{"formula": "selenium", "sg": "R-3m, rhombohedral", "xc": "MACE-MPA-0+D3(BJ) (machine-learned potential)", "mean atomic volume [Å3/atom]": 24.6, "measured": "Se (P21/c): volume = 28.47 Å³/atom (173 K, diffraction)"}
{"formula": "ScGe2BiSe5", "sg": "R3m, rhombohedral", "xc": "rev-vdW-DF2", "ΔE_f [eV per atom]": -0.66}
{"formula": "Mo4Cu3", "sg": "Fmmm, orthorhombic", "case": "+3.6% [001] uniaxial strain, lateral dimensions fixed", "xc": "GGA-PBEsol", "calculated band gap [eV]": 0.00}
{"formula": "Sr2YO3", "sg": "P-3m1, trigonal", "case": "ordered, space group P-3m1, 17% unlike pairs", "xc": "GGA-PBEsol", "isotropic aggregate V_S [km s⁻¹]": 3.508, "Θ_D (elastic) [K]": 465.0}
{"formula": "TiFe4In", "sg": "F-43m, cubic", "case": "(111)-plane biaxial strain: +1.6%", "xc": "LDA", "remark": "doubtful", "mean atomic volume [Å3/atom]": 12.5}
{"formula": "BSe", "sg": "Fm-3m", "xc": "RPA@r²SCAN", "energy relative to the R3m phase [meV per atom]": 1173}
{"formula": "Lu2GeBr2", "sg": "P-3m1, trigonal", "xc": "PET-OMAD-S+D3(BJ) (machine-learned potential)", "minimum optical phonon frequency ω_min at the Γ point (imaginary modes negative) [1/cm]": 67.36}
{"formula": "NbPbAs", "sg": "P4/nmm, tetragonal", "xc": "SevenNet-l3i5 (machine-learned potential)", "c11 [GPa]": 133.3, "c12 [GPa]": 134.7, "c13 [GPa]": 78.55, "c33 [GPa]": 210.7, "c44 [GPa]": -15.17}
{"formula": "monoclinic aluminum niobate", "xc": "HSE06", "smallest first-neighbour distance of niobium [Å]": 1.780, "longest center-to-vertex distance in the Nb coordination polyhedron [Å]": 2.305}
{"formula": "BeCd5S4Te2", "sg": "P3m1, trigonal", "xc": "PBEsol0", "calculated band gap [eV]": 1.24}
{"formula": "Y3Ag4Al2", "sg": "C2/m, monoclinic", "xc": "GGA-PBEsol", "mean atomic volume [Å3/atom]": 21.0}
{"formula": "ordered Sc3Te0.5Se0.5", "sg": "Amm2, orthorhombic", "case": "(001)-plane biaxial strain: +1%", "xc": "r²SCAN", "longest center-to-vertex distance in the Sc coordination polyhedron [Å]": 3.404, "out-of-plane strain normal to (001) [%]": -0.662}
{"formula": "ordered NbMo0.5W0.5O5", "sg": "P-4m2, tetragonal", "xc": "r²SCAN", "mean atomic volume [Å3/atom]": 14.1}
{"formula": "SrMg2Ti2O7", "sg": "P1, triclinic", "case": "ordered, space group Cm, 67% unlike pairs", "xc": "TASK", "calculated band gap [eV]": 1.47}
{"formula": "YCdAsO", "sg": "P4/nmm, tetragonal", "xc": "MACE-MPA-0 (machine-learned potential)", "isotropic shear modulus μ (Hill approximation) [GPa]": 16.62, "VRH-averaged elastic modulus E [GPa]": 46.24, "c11 [GPa]": 132.6, "c12 [GPa]": 50.73, "c13 [GPa]": 46.76, "c33 [GPa]": 93.62}
{"formula": "CdTaNO2", "sg": "P4mm", "xc": "GGA-PBEsol", "mean atomic volume [Å3/atom]": 12.9}
{"formula": "MnPd2Co", "sg": "I4/mmm, tetragonal", "xc": "HSE06", "remark": "doubtful: it includes the strain energy of another functional's geometry", "ΔE_f [eV per atom]": -0.44}
{"formula": "antiperovskite Ni3GaC", "xc": "r²SCAN", "electronic DOS in a window of about ±0.2 eV centered on the Fermi energy [states/eV per atom]": 0.420, "isotropic shear modulus μ (Hill approximation) [GPa]": 70.05, "VRH-averaged elastic modulus E [GPa]": 189.7, "c11 [GPa]": 378.9, "c12 [GPa]": 134.9, "c44 [GPa]": 47.48}
{"formula": "Pb7S3SeTe3", "sg": "R3m, rhombohedral", "case": "(10-10)-plane biaxial strain: -4.5%", "xc": "GGA-PBEsol", "calculated band gap [eV]": 0.00}
{"formula": "scheelite lutetium orthovanadate", "case": "+2.4% [100] uniaxial strain, lateral dimensions fixed", "xc": "GGA-PBEsol", "remark": "doubtful", "harmonic mean of the directional hole effective masses [m_0]": 2.062}
{"formula": "Hf3VRh4", "sg": "I4/mmm, tetragonal", "xc": "PBEsol+DMFT", "calculated band gap [eV]": 0.00}
{"formula": "SbSiSe", "sg": "P4/nmm, tetragonal", "xc": "r²SCAN+rVV10", "ΔE_f [eV per atom]": 0.25}
{"formula": "TaW2Ti4Cu2", "sg": "C2/m, monoclinic", "xc": "MACE-MPA-0 (machine-learned potential)", "compression modulus [GPa]": 150}
{"formula": "Hf11Mo", "sg": "Immm, orthorhombic", "xc": "GGA-PBEsol", "remark": "without LO-TO splitting", "highest phonon wavenumber at q = 0 (without LO–TO splitting) [1/cm]": 208}
{"formula": "ordered Pd2Al1.5Ga1.5", "sg": "Pm, monoclinic", "case": "ordered, space group Pm, 61% unlike pairs", "xc": "r²SCAN", "ΔE_f [eV per atom]": -0.68}
{"formula": "InAl5NAs5", "sg": "Pmm2, orthorhombic", "xc": "r²SCAN", "calculated E_g^dir [eV]": 1.049}
{"formula": "NbTaSi3C5", "sg": "P3m1, trigonal", "xc": "GGA-PBEsol", "ΔE_f [eV per atom]": -0.03}
{"formula": "Ba2PtO2F2", "sg": "I4/mmm, tetragonal", "case": "(110)-plane biaxial strain: -1.2%", "xc": "MACE-MPA-0 (machine-learned potential)", "mean atomic volume [Å3/atom]": 17.8}
{"formula": "HfTi5Ga2O2", "sg": "Amm2", "xc": "HSE12s", "mean atomic volume [Å3/atom]": 13.7}
{"formula": "titanite-type CaGe2O5", "sg": "C2/c", "case": "at 16 GPa", "xc": "HSE06", "energy at which optical absorption first reaches 10 per micrometre [eV]": 6.645, "optical reflectivity at a wavelength of 589 nm [%]": 8.441, "n at 589 nm": 1.819, "extinction coefficient at 589 nm": 0.000, "n at 193 nm": 2.135, "extinction coefficient at 193 nm": 0.122}
{"formula": "Zr4N3", "sg": "R3m", "case": "-1.6% biaxial strain in the (0001) plane", "xc": "GGA-PBEsol", "energy relative to the unstrained structure [meV per atom]": 9.260, "mean biaxial stress (tension positive) [GPa]": -7.191}
{"formula": "CsCl-type AgLa", "xc": "r²SCAN", "⟨v_F⟩ [10⁵ m/s]": 5.355, "isotropic shear modulus μ (Hill approximation) [GPa]": 15.54, "VRH-averaged elastic modulus E [GPa]": 42.64, "c11 [GPa]": 67.45, "c12 [GPa]": 49.25, "c44 [GPa]": 22.25, "measured": "C11 = 60.3 GPa (270 K, elastic constant measurement), C12 = 43.2 GPa (270 K, elastic constant measurement), C44 = 20.9 GPa (270 K, elastic constant measurement)"}